First-principles data

At the r²SCAN level, gamma-TeO$_2$ in P2$_1$2$_1$2$_1$ (remark: without LO-TO splitting) shows an ω$_{max}$(Γ) of 812 cm⁻¹. In the lab, TeO2 (P43212) shows a highest zone-centre phonon of 786 cm⁻¹ (single crystal, 85 K, Raman scattering).
According to r²SCAN, Ti4N3 in Cmmm has a formation energy of -1.76 eV atom⁻¹.